First-principles data

Ru₄Sr₂Ge₂AsP [Amm2] by r2SCAN meta-GGA -> volume 18.9 Å³ per atom
RuIn₃ intermetallic [P4₂/mnm] by HISS -> volume 22.0 Å³ per atom
GaAl2BP4 [R3m] by PET-OMat-S (machine-learned potential) -> volume 18.6 Å³ per atom
gold aluminum telluride AuAlTe₂ [I4̄2d] by r2SCAN meta-GGA -> volume 30.0 Å³ per atom
Heusler GaNi₂Hf by MS-B86bl -> volume 13.6 Å³ per atom; vs observed: volume = 13.81 Å³/atom (diffraction)
Ba₂Te₂SeS [P1], (001)-plane biaxial strain: +2.4% by r2SCAN meta-GGA -> volume 37.7 Å³ per atom
mercury zinc telluride HgZnTe₂ [P3m1] by GGA-PBEsol -> volume 31.2 Å³ per atom
Sb₃PS₂Se₄ [Cm] by MACE-MPA-0+D3(BJ) (machine-learned potential) -> volume 26.2 Å³ per atom
BaCaLa₂Rh intermetallic [P4/mmm] by PET-OMAD-S (machine-learned potential) -> volume 36.1 Å³ per atom
tantalum sulfide TaS [I4₁md] by HSE03 -> volume 15.2 Å³ per atom
chalcopyrite SnZnN₂, at 5 gigapascals by HSE06 hybrid DFT -> volume 13.1 Å³ per atom
Ta4Ge3Sn [R3m] by GGA-PBEsol -> volume 19.0 Å³ per atom